ErNi3Al9 (R32): calculated and measured properties

Lattice constant a
- calculated, DFT-PBE: 7.27 Å
- lab: 7.272 Å (single crystal, 293 K, single-crystal X-ray diffraction)

Volume
- calculated, DFT-PBE: 16.07 Å³/atom
- calculated, DFT-r2SCAN: 15.77 Å³/atom
- lab: 16.05 Å³/atom (diffraction)

Lattice constant c
- calculated, DFT-PBE: 27.38 Å
- lab: 27.346 Å (diffraction)